orthorhombic La₂NiPdZn₄ in Amm2, no. 38; DFT (r2SCAN) (remark: metallic, and in good metals electrons carry most of the heat); K/G: 2.94; longitudinal wave speed c_L: 3.82 km s⁻¹; transverse acoustic velocity: 1.85 km s⁻¹; mean sound speed: 2.08 km s⁻¹; θ_Debye: 231 K; lower limit of lattice thermal conductivity: 0.58 W/(m K)
orthorhombic VMoB₃ in Cmcm, no. 63; DFT (r2SCAN) (remark: metallic, and in good metals electrons carry most of the heat); K/G: 1.42; longitudinal wave speed c_L: 9.40 km s⁻¹; transverse acoustic velocity: 5.67 km s⁻¹; mean sound speed: 6.27 km s⁻¹; θ_Debye: 904 K; lower limit of lattice thermal conductivity: 2.7 W/(m K)
Ti2Mn2RuIrSi2 in P-4m2; DFT (r2SCAN); T_Curie: 121 K; mean-field ordering temperature: 141 K; Curie–Weiss temperature: 141 K; total magnon bandwidth W_mag: 194 meV
cubic Ba₂ZnRhO₆ in Fm3̄m, no. 225; r²SCAN + SOC; magnetic anisotropy constant K: 0.45 MJ/m³; E_MCA: 0.37 meV per magnetic atom
orthorhombic Ce₂USe₅ in Pnma, no. 62; hybrid DFT (HSE06); theoretical minimum vertical gap between the valence and conduction bands: 1.33 eV
monoclinic ordered K₀.₅Li₀.₅LaBr₄ in P2/m, no. 10; r²SCAN+rVV10; atomic volume: 34.9 A^3/atom
triclinic NaMo₂O₂(PO₄)(P₂O₇) in P1̄, no. 2; r²SCAN+U; atomic volume: 13.4 A^3/atom [measured: volume = 12.98 Å³/atom (diffraction)]
orthorhombic TaNb₆W₅ in Immm, no. 71; DFT (r2SCAN); density of states at the Fermi level: 0.82 per eV per atom
hexagonal Ba₃Sr₃AuIn₂ in P6̄2m, no. 189; DFT (r2SCAN); total m_s (with SOC): 1.75 μB per formula unit
rhombohedral CaIn₂HfO₆ in R3, no. 146; hybrid DFT (HSE06); theoretical band gap: 4.17 eV
orthorhombic Sc₂InSe₄ in Cmcm, no. 63; DFT (r2SCAN); unscreened Drude plasma frequency ħω_p: 1.56 eV; smallest principal value of unscreened ħω_p: 0.73 eV; lowest plasmon frequency: 0.61 eV; onset of interband transitions: 1.07 eV; transparency window width above the plasmon energy: 0.46 eV; solar absorptivity of the opaque material: 66 %
La3Ir2Si4 in C2/m; DFT (r2SCAN); L* (CIELAB colour): 75; CIELAB red-green coordinate a*: 0.00; CIELAB yellow-blue coordinate b*: 5; C*: 5
orthorhombic Nb₂CoB₂ in Immm, no. 71; DFT (r2SCAN); real part of the dielectric function at 633 nm: 3.1; imaginary part of the dielectric constant at a wavelength of 633 nm: 21
rhombohedral PdAlO₂ in R3̄m, no. 166; DFT (r2SCAN); partial DOS of Pd 4d states at E_F per eV and Pd atom: 0.32; partial DOS of Al 3p states at E_F per eV and Al atom: 0.002; partial DOS of O 2p states at E_F per eV and O atom: 0.026
tetragonal Ta₄Nb₅Ru in P4/mmm, no. 123; DFT (r2SCAN); DOS(E_F) (with SOC): 1.02 per eV per atom; binding energy per atom relative to free atoms (SOC included): 6.88 eV atom⁻¹
trigonal SrMgCdBr₆ in P3̄1c, no. 163; r²SCAN+rVV10; Mg quadrupolar coupling magnitude: 0.101 MHz; highest Mg NQR frequency: 0.030 MHz; V_zz at the Cd nucleus: 0.54 ×10²¹ V/m²; Cd quadrupolar asymmetry parameter η_Q: 0.00; V_zz at the Br nucleus: -16.0 ×10²¹ V/m²; Br quadrupolar asymmetry parameter η_Q: 0.31
monoclinic BaGeN in C2/m, no. 12; hybrid DFT (HSE06); maximum absolute site-projected moment within N spheres: 0.24 μB
orthorhombic BaAgSn₂S₄ in Cmcm, no. 63; r²SCAN+rVV10; average Ag Bader charge: 0.32 e; average Ba Bader charge: 1.48 e; average Sn Bader charge: 1.20 e; average S Bader charge: -1.05 e
Hf2NiC in Cmcm; DFT (r2SCAN); real part of the dielectric function at 633 nm: 6.9; imaginary part of the dielectric constant at a wavelength of 633 nm: 18
trigonal Cs₂UCl₆ in P3̄m1, no. 164; r²SCAN+U; electron band mass: 14.00 m_0
monoclinic Rh₂SeSBr₂ in Cm, no. 8; hybrid DFT (HSE06); theoretical band gap: 1.78 eV
tetragonal Mg₄Pd₅Sn in P4/mmm, no. 123; DFT (r2SCAN); formation energy from the elements: -0.65 eV atom⁻¹
orthorhombic La₇GdO₁₂ in I2₁2₁2₁, no. 24; hybrid DFT (HSE06); theoretical band gap: 5.00 eV
triclinic AgNi(SO₄)F in P1̄, no. 2; r²SCAN+U; m_e* (DOS): 7.9 m_0; effective density of states for electrons at T = 300 K: 5.5e+20 per cm³; CB1–CB2 separation within the CBM spin channel: 0.04 eV; hole mass: 26 m_0; valence-band density-of-states effective mass: 23 m_0; valence-band effective DOS at 300 K: 2.8e+21 per cm³